r²SCAN run on PtCu2Si3 [P63/mmc, No. 194] finished: net magnetization = 0.00 Bohr magnetons per atom
r²SCAN run on Ca2RhCu3 [R-3m, No. 166] finished: net magnetization = 0.00 Bohr magnetons per atom
r²SCAN+D4 run on Bi2Te3 [P-31c] finished: net magnetization = 0.00 Bohr magnetons per atom
r²SCAN run on Pt3AuPb4 [P-3m1] finished: net magnetization = 0.00 Bohr magnetons per atom
r²SCAN run on delafossite cuprous ferrite finished: net magnetization = 0.00 Bohr magnetons per atom; vs lab value: saturation moment per atom 1.25 μB (delafossite, rhombohedral, powder, in a saturating field, 8 K, pulsed-field magnetization)
GGA-PBEsol run on CaYNiGa3 [P-4m2] finished: net magnetization = 0.00 Bohr magnetons per atom
r²SCAN run on HfZn3 [Pm-3m, No. 221] finished: net magnetization = 0.00 Bohr magnetons per atom
r²SCAN+rVV10 run on Tl2ThTe3 [C2/m] finished: net magnetization = 0.00 Bohr magnetons per atom
r²SCAN run on Fe2Pt [P2/m, No. 10] finished: net magnetization = 2.17 Bohr magnetons per atom
r²SCAN+rVV10 run on RuC2O2I2 [C2/c, No. 15] finished: net magnetization = 0.00 Bohr magnetons per atom
r²SCANh run on ZrCuGa [F-43m, No. 216] finished: net magnetization = 0.00 Bohr magnetons per atom
r²SCAN+rVV10 run on Co5Ge2Bi [P63/mmc] (remark: the magnetic order is undecided) finished: net magnetization = 0.76 Bohr magnetons per atom
r²SCAN run on Pt2GaSi [Pmn21] finished: net magnetization = 0.00 Bohr magnetons per atom
HSE run on indium borate [P-31c, No. 163] finished: net magnetization = 0.00 Bohr magnetons per atom
r²SCAN run on MgGaAlO4 [P4122] finished: net magnetization = 0.00 Bohr magnetons per atom
r²SCAN run on Ba3LaBC25F5 [R3, No. 146] finished: net magnetization = 0.00 Bohr magnetons per atom
HSE run on SrCaAgIO6 [P21, No. 4] finished: net magnetization = 0.00 Bohr magnetons per atom
r²SCAN run on MgVO2 [P2/m, No. 10] finished: net magnetization = 0.00 Bohr magnetons per atom
HSE run on GaNb3O9 [Pmc21] finished: net magnetization = 0.00 Bohr magnetons per atom
r²SCAN run on Hf5O9S [P-1, No. 2] finished: net magnetization = 0.00 Bohr magnetons per atom
r²SCAN run on Ba5PtAuAl18 [Cm, No. 8] finished: net magnetization = 0.00 Bohr magnetons per atom
r²SCAN+U run on Zn5Ni24RuO30 [C2/m] finished: net magnetization = 0.00 Bohr magnetons per atom
GGA-PBEsol run on PtGe3O8 [C2/m, No. 12] finished: net magnetization = 0.00 Bohr magnetons per atom
HSE run on IrO2H [R-3m, No. 166] finished: net magnetization = 0.00 Bohr magnetons per atom